Computed values

Ru3IrO8 (space group Pmmm)
functional: LDA
D(E) averaged from about 0.4 eV below to about 0.4 eV above E_F: 0.625 states/eV per atom

WO3 (space group Im-3), Ta substituting for W, site fraction 1/8
functional: PBE
remark: doubtful
energy of substitution: -0.82 eV

Ge2SiN4 (space group I-42d), neutral Ge-on-Si antisite, 28-atom cell, from the pure elements
functional: LDA
remark: doubtful: it includes the strain energy of another functional's geometry
ΔE_f: 2.82 eV

MgCd3Zn2Te6 (space group P3m1), neutral Te vacancy (site 4 of 6), 36-atom supercell
functional: PBEsol
average outward displacement of the defect's nearest neighbors: -0.645 Å
largest host-atom relaxation distance: 0.944 Å

CaCl2(110) surface (space group Fm-3m), film 7.0 angstroms in thickness
functional: PBEsol
VBM depth below vacuum: 5.99 eV

HfZrN2 (space group P4/mmm)
functional: r2SCAN
shear sound speed (polycrystalline): 3.963 km/s
Debye temperature Θ_D from the average sound velocity: 575.1 K

IrRhAl4 (space group I4/mmm)
functional: LAK
D(E) averaged from about 0.4 eV below to about 0.4 eV above E_F: 0.299 states/eV per atom

zinc-blende ZnS, neutral Zn vacancy, 32-atom simulation cell, S-rich chemical potentials
functional: SevenNet-0 (machine-learned potential)
ΔE_f: 1.63 eV

ZrTiO4(001) surface (space group P2/c), film 12.7 angstroms in thickness
functional: HSE06
computed minimum direct band gap: 3.841 eV
experimental value: bulk ZrTiO4 (alloy, Pbcn): band gap = 3.65 eV (diffuse reflectance at room temperature)

BaFe2S4(100) surface (space group I4/m), film 3.6 angstroms in thickness
functional: PBE
remark: doubtful: it includes the strain energy of another functional's geometry
E_surf: 0.23 J m⁻²

SnSi2Ge3 (space group Cm), vanadium substituting for Sn, site fraction 1/5
functional: PBEsol
computed energy gap between occupied and unoccupied states: 0.119 eV

SrAl4 (space group I4/mmm), (100) surface, 4.5 Å film
functional: PBE
average distance from each atom to its closest neighbor: 2.832 Å
slab thickness between the outermost nuclei: 2.425 Å
shortest interatomic distance: 2.652 Å

NbMo(010) surface (space group Cmmm), film 4.6 angstroms in thickness
functional: AM05
D(E) averaged from about 0.2 eV below to about 0.2 eV above E_F: 1.310 states/eV per atom

ullmannite-type PdSbTe
functional: PBEsol
D(E) averaged from about 0.4 eV below to about 0.4 eV above E_F: 0.440 states/eV per atom

Ti3F6Br5Cl (space group C2)
functional: PET-MAD-S 1.6+D3(BJ) (machine-learned potential)
highest Γ-point phonon frequency of the simulation cell: 568.1 1/cm

ZrSnS2TeSe, ultrathin sheet
functional: r2SCAN
remark: doubtful
E_vac − E_F: 5.88 eV